Calculated properties

Formula, Symmetry, Case, experimental value, Functional, Remark, V/N [Å³/atom]
simple cubic Sb, -, at 1 GPa, Sb (Pm-3m) at ambient pressure: volume = 31.55 Å³/atom (diffraction), GGA-PBE, -, 29.5
Pb2HfSnO6, I4mm, -, -, GGA-PBEsol, -, 13.8
monoclinic AlBN2, C2/m, -, -, vdW-DF-C09, doubtful: it relaxed to a cell whose proportions differ from the given one's by over 8%, 10.3
SrCaMn2Bi4, P4mm, -2.4% uniaxial strain along [100], -, GGA-PBE, not the ground state, 28.7
tetragonal Ru2NbTi, P4/mmm, +2% biaxial strain in the (001) plane, -, MACE-MPA-0 (machine-learned potential), -, 15.5
orthorhombic ZrHfO4, Pban, -, -, PET-OMAD-S (machine-learned potential), -, 11.0
tetragonal SnHfSr2O6, I4/m, -, -, r²SCAN, -, 13.4
willemite-II Si3N4, -, -2.4% uniaxial strain along [111], "unstrained Si3N4 (P63/m): volume = 10.40 Å³/atom (295 K, diffraction)", MACE-MPA-0 (machine-learned potential), -, 9.6
B2 AlRu, Pm-3m, +0.75% biaxial strain in the (111) plane, unstrained AlRu (Pm-3m): volume = 13.39 Å³/atom (diffraction), GGA-PBEsol, -, 13.3
trigonal In5Cu6Ag, P3m1, at 4 GPa, -, r²SCAN, -, 16.9
orthorhombic HgCd3Se2Te2, Pmm2, -1% biaxial strain in the (001) plane, -, Stillinger-Weber (force field), -, 30.5
hexagonal Mo3WS8, P-6m2, -1% biaxial strain in the (0001) plane, -, GFN1-xTB (tight binding), doubtful: it relaxed to a cell whose proportions differ from the given one's by over 8%, 17.3